Calculations on KNaZr2O6 [Cm] with r2SCAN yield a volume per atom of 14 A^3/atom.

With SG4, we obtain for AgSbSe [C2/m] a volume per atom of 24 A^3/atom.

Calculations on CuZrSc₄ [P4/mmm] with vdW-DF2 yield a volume per atom of 23 A^3/atom.

Calculations on Ir₃BaB₂ [P6/mmm] with HSE06 yield a volume per atom of 14 A^3/atom.

With revTPSS, we obtain for zinc telluride (ZnTe) [F4̄3m] (+1.2% axial strain in the [001] direction) a volume per atom of 28 A^3/atom. Experimentally, unstrained ZnTe (F-43m) has a volume of 28.22 Å³/atom (diffraction).

Calculations on ordered In₀.₈Al₀.₂N [R3m] (-4.5% axial strain in the [11̄00] direction) with PBEsol yield a volume per atom of 14 A^3/atom.

With SCAN+rVV10, we obtain for 1T-platinum(IV) sulfide (biaxially strained by -3% in the (101̄0) plane) a volume per atom of 18 A^3/atom. In experiments on unstrained PtS2 (P-3m1), the volume is 18.26 Å³/atom (diffraction).

Calculations on InSnF5 [Immm] (-1.5% biaxial strain in the (001) plane) with BEEF-vdW yield a volume per atom of 22 A^3/atom.

With r²SCAN+rVV10, we obtain for NiPdAs [P6̄2m] a volume per atom of 14 A^3/atom.

Calculations on Ag₂Zr₂Ca [I4/mmm] with r2SCAN yield a volume per atom of 24 A^3/atom.

Calculations on dititanium monoxide (Ti₂O) [Pnnm] with optB86b-vdW yield a volume per atom of 12 A^3/atom.

Calculations on CuRu₂W [Fm3̄m] with MACE-MPA-0 (machine-learned potential) yield a volume per atom of 14 A^3/atom.

Calculations on CdBr₃ [C2] with MS-PBEl yield a volume per atom of 46 A^3/atom.

Calculations on Zn₄TaZr [F4̄3m] with HSE06 yield a volume per atom of 16 A^3/atom.

Calculations on NaSr₂O₂Br [R3̄m] with PBEsol yield a volume per atom of 23 A^3/atom.

Calculations on Mg₂SrH₆ [P3̄1m] (biaxially strained by -0.75% in the (112̄0) plane) with HISS yield a volume per atom of 13 A^3/atom.

With r2SCAN, we obtain for KAuS3 [C2/c] a volume per atom of 27 A^3/atom.

Calculations on SnMgTe₂ [R3̄m] (external pressure of 1 GPa) with LDA yield a volume per atom of 28 A^3/atom.

With vdW-DF2, we obtain for Ba2LaTaO6 [R-3] (-2% biaxial strain in the (0001) plane) a volume per atom of 17 A^3/atom.

Calculations on AgCuMgSnTe4 [I-4] (-1% uniaxial strain along [001]) with MACE-MPA-0 (machine-learned potential) yield a volume per atom of 33 A^3/atom.

Calculations on ordered AlP₀.₇₅Sb₀.₂₅ [Amm2] with HSE06 yield a volume per atom of 22 A^3/atom.

Calculations on BaPt3Ni2 [P6/mmm] with LDA yield a volume per atom of 17 A^3/atom.

With r2SCAN, we obtain for VAlSr₂O₆ [Fm3̄m] a volume per atom of 11 A^3/atom.

With PET-MAD-S 1.6 (machine-learned potential), we obtain for Cs₅F₄Cl [C2/m] a volume per atom of 30 A^3/atom.